Simulation summary

[AM05] hexagonal iron(III) selenite in P63/m: mean atomic volume = 14.8 A^3/atom [expt.: volume = 14.04 Å³/atom (293 K, diffraction)]
[r2SCAN-L] wurtz-stannite CZSiS: formation energy per atom = -0.63 eV per atom
[r2SCANh] α-Mg3Bi2 in P-3m1: theoretical VBM–CBM gap = 0.57 eV [expt.: Mg3Bi2 (amorphous): optical gap = 0.42 eV (film, annealed at 200 K, 40.4 at.% Bi, optical absorption)]
[HSE06] pyrope (Mg3Al2Si3O12): mean atomic volume = 9.4 A^3/atom [expt.: volume = 9.39 Å³/atom (293 K, diffraction)]
[HSEsol] scheelite-type barium molybdate(VI): elastic tensor component C33 = 88.9 GPa, elastic tensor component C44 = 29.5 GPa, elastic tensor component C66 = 36.5 GPa
[PBE] face-centered cubic metallic silver: rigidity modulus μ of the isotropic aggregate = 27.4 GPa, orientation-averaged Young's modulus = 74.7 GPa, aggregate Poisson's ratio = 0.363, elastic tensor component C11 = 111 GPa, elastic tensor component C12 = 81.3 GPa, elastic tensor component C13 = 81.3 GPa [expt.: shear modulus = 30.3 GPa (293 K, isotropic aggregate), Young's modulus = 79 GPa (polycrystal, 291 K, worked, static or longitudinal vibrations), Poisson's ratio = 0.38 (298 K), C11 = 124 GPa (single crystal, 300 K), C12 = 90.7 GPa (fcc, single crystal, 298 K, adiabatic)]
[optB86b-vdW] tetragonal Tl4CdI6 in P4/mnc: formation energy per atom = -0.64 eV per atom
[r2SCAN0] K2NiF4-type SRO214: theoretical minimum direct energy gap = 2.55 eV
[PBE] monoclinic chromous sulfide: mean atomic volume = 15.2 A^3/atom [expt.: CrS (P63/mmc): volume = 14.81 Å³/atom (diffraction)]
[r2SCAN0] tetragonal palladium monoselenide in P42/mbc, at the r2SCAN geometry: theoretical VBM–CBM gap = 1.64 eV [expt.: PdSe (B34, P42/m): band gap = 0.2 eV (polycrystal, thermal gap, n-type)]
[BEEF-vdW, with its ensemble's spread] orthorhombic nickel sulphate in Cmcm: formation energy per atom = -1.10 eV per atom [expt.: formation enthalpy = -873.2 kJ/mol (orthorhombic, 298 K)]
[BLYP] 1T-zirconium(IV) selenide (remark: it relaxed far from the starting structure; the highest polar mode's): Γ-point TO mode frequency = 232 cm^-1
[r2SCAN] Nb3Br8 in R-3m: theoretical minimum direct energy gap = 0.67 eV [expt.: optical gap = 0.37 eV (layer-dimerized low-temperature phase, single crystal, FTIR transmission spectroscopy)]
[CAM-B3LYP] NaCl-type holmium(III) nitride, at the r2SCAN geometry (remark: 4f levels left out): theoretical minimum direct energy gap = 4.13 eV [expt.: HoN (Fm-3m): smallest direct gap = 1.48 eV (film, optical spectroscopy)]
[r2SCAN] orthorhombic strontium dihydroxide in Pnma: mean atomic volume = 11.6 A^3/atom
[r2SCAN+D4] Ni2In-type MnPtGa: mean atomic volume = 14.9 A^3/atom [expt.: volume = 15.08 Å³/atom (diffraction)]